monoclinic MnCoB$_{8}$ (space group P2/m, no. 10), +3% isotropic strain within the (001) plane by rSCAN => net moment 0.17 μB per atom
tetragonal ordered GaP$_{0.5}$As$_{0.5}$ (space group P$\bar{4}$m2, no. 115), same cell size and shape as In$_{2}$PAs by DFT-LDA (remark: doubtful) => shear modulus (Hill average) 33.96 GPa, Young's modulus (Hill average) 71.41 GPa, elastic constant C11 74.66 GPa, elastic constant C12 -3.03 GPa, elastic constant C13 7.77 GPa, elastic constant C33 64.47 GPa
rock-salt indium mononitride (space group Fm$\bar{3}$m, no. 225) by DFT (r2SCAN) => volume 12.6 Å³ per atom [observed: InN (P63mc): volume 15.39 Å³/atom (diffraction)]
TiPS$_{3}$, freestanding sheet by DFT (PBEsol) => work function 4.26 eV
MgZnIn4O8 (space group F-43m) by DFT (PBE) => lattice constant a 9.036 Å, density 6.095 g/cm³, mean distance to the nearest neighbour 2.095 Å, shortest distance from Zn to its first shell of neighbours 2.053 Å, longest distance from Zn to its first shell of neighbours 2.053 Å
trigonal copper thiogallate (CuGaS$_{2}$) (space group P3m1, no. 156), -2% isotropic strain within the (0001) plane by DFT (PBE) (remark: doubtful) => density of states within about 0.2 eV of the Fermi level 0.089 states/eV per atom
cubic Sn$_{3}$As$_{2}$ (space group Pn$\bar{3}$m, no. 224), pressurized to 1 GPa by DFT (PBEsol) => calculated band gap 0.00 eV
trigonal Ga$_{2}$InP$_{2}$As (space group P3m1, no. 156), pressurized to 6 GPa by DFT (PBEsol) => calculated smallest direct gap 0.536 eV
orthorhombic Fe$_{2}$Co$_{3}$Pt (space group Cmmm, no. 65) by PET-OMat-S (machine-learned potential) (remark: without LO-TO splitting) => top optical phonon 273 cm⁻¹
In2BAlN4 (space group I-4), +2% biaxial strain in the (001) plane by DFT (PBEsol) (remark: doubtful) => hole mass (harmonic mean over directions) 0.405 m_e
monoclinic Ge$_{3}$Cl$_{8}$ (space group P2$_{1}$/c, no. 14), ε_[010] = -1.6%, uniaxial by DFT-LDA (remark: doubtful) => hole mass (harmonic mean over directions) 1.304 m_e
tetragonal rhodium(IV) oxide (RhO$_{2}$) (space group P4$_{2}$/mnm, no. 136) by PET-OMat-S (machine-learned potential) => volume 10.6 Å³ per atom